Computed values

compound; symmetry; case; method; volume [Å³ per atom]; experiment
YLaO2Te; I4mm, tetragonal; (001) biaxial strain, ε = -2.4%; SevenNet-0 (machine-learned potential); 20.5; -
In4YLa3; P4/mmm, tetragonal; -; DFT (r2SCAN); 29.8; -
CrB-type ZrSi; -; -; PET-OMat-S (machine-learned potential); 17.7; volume = 17.49 Å³/atom (diffraction)
B19 WIr; Pmma; -; hybrid DFT (HSE06); 14.7; volume = 14.78 Å³/atom (diffraction)
SrB2PtO6; R-3, rhombohedral; (0001) biaxial strain, ε = -1.2%; hybrid DFT (HSE06); 11.4; -
Cr4AgHgSe8; F-43m; spins parallel; DFT (LDA); 20.6; -
W2MoNi; Fm-3m; -; BEEF-vdW; 14.9; -
C6H4BBrO2; C2/c, monoclinic; -; HSE06+D3; 12.2; volume = 12.09 Å³/atom (120 K, diffraction)